Calculated properties

compound, space group, system, measured, method, remark, volume per atom [A^3/atom]
monoclinic HfSn3O8, "C2/m, No. 12", -, -, DFT (r2SCAN), -, 12.2
stannite SnCdCu2S4, -, -, -, PET-OMAD-S (machine-learned potential), -, 20.7
monoclinic TlLa2NaTe4, "P2/m, No. 10", -, -, hybrid DFT (HSE06), -, 36.8
Sr2Ni2In3Sn3, C2, -, -, DFT (r2SCAN), -, 24.4
triclinic Pt4I3Br5, "P1, No. 1", -, -, PET-OMat-S (machine-learned potential), -, 36.1
rhombohedral AlInPAs, "R3m, No. 160", -, -, r2SCAN+D3(BJ)-ATM, -, 24.0
orthorhombic Ga2Al3CuO8, "Imm2, No. 44", -, -, PBEsol+D3(BJ), -, 9.5
cubic Rb2CsP, "Fm-3m, No. 225", -, -, PBEsol+D3(BJ), -, 33.1
monoclinic Ag3ScAs2O8, "C2/m, No. 12", -, -, TM, -, 13.3
hexagonal Sn2Al3CoSc3, "P-62m, No. 189", -, -, HSE12s, -, 18.9
tetragonal AgPt8, "I4/mmm, No. 139", -, -, HSE12s, -, 15.2
tetragonal Ti2Zr2GeSi, "P4mm, No. 99", -, -, DFT (r2SCAN), -, 17.9
rhombohedral CsSbS2, "R-3m, No. 166", -, CsSbS2 (P21/c): volume = 32.64 Å³/atom (diffraction), hybrid DFT (HSE06), -, 29.0
orthorhombic Pb3S2Se, "Immm, No. 71", -, -, rSCAN, -, 27.3
monoclinic SnZrCa2N4, "P2/m, No. 10", at 6 GPa, -, DFT-PBEsol, -, 12.6
NbV2C2, R-3m, -, -, optB88-vdW, -, 11.2
tetragonal TiPbSe3, "P4mm, No. 99", -, -, DFT (r2SCAN), -, 28.5
trigonal HfCs2Br6, "P-3m1, No. 164", -, -, DFT-PBEsol, -, 34.5
rhombohedral Ga3AlZn2O8, "R-3m, No. 166", -, -, r2SCAN+D4, -, 10.0
tetragonal CoLaGe, "P4/nmm, No. 129", -, volume = 20.60 Å³/atom (diffraction), DFT (r2SCAN), -, 21.1
rhombohedral CdRb4P2, "R-3m, No. 166", -, -, SevenNet-0 (machine-learned potential), -, 42.3
monoclinic VCa2AsO7, "Cm, No. 8", +1% uniaxial strain along [100], -, PET-MAD-S 1.6 (machine-learned potential), -, 14.6
rhombohedral PdCaSb2O6, "R3, No. 146", -, -, DFT-PBEsol, -, 14.2
trigonal Cu2YAs2, "P-3m1, No. 164", -, -, HISS+SOC, -, 18.7
monoclinic HfBaS3, "C2/m, No. 12", -, -, DFT (r2SCAN), -, 25.8
trigonal Pb2GeSn, "P3m1, No. 156", -1.6% biaxial strain in the (0001) plane, -, DFT (r2SCAN), -, 34.4
monoclinic C3BrN, "P2_1/m, No. 11", -, -, rVV10, doubtful: it relaxed to a cell whose proportions differ from the given one's by over 8%, 18.1
alpha-NaBH4, "F-43m, No. 216", -, -, DFT-PBEsol, -, 9.0
hexagonal Zn3Ni2Y, "P6/mmm, No. 191", -, -, hybrid DFT (HSE06), -, 15.4
orthorhombic SnBa2Ge, "Amm2, No. 38", +2.25% biaxial strain in the (001) plane, -, HSEsol, -, 36.2
cubic perovskite SrFeO3, Pm-3m, -3% biaxial strain in the (110) plane, -, rVV10, -, 11.1
B2 AlRu, "Pm-3m, No. 221", -, volume = 13.39 Å³/atom (diffraction), DFT-PBEsol, -, 13.2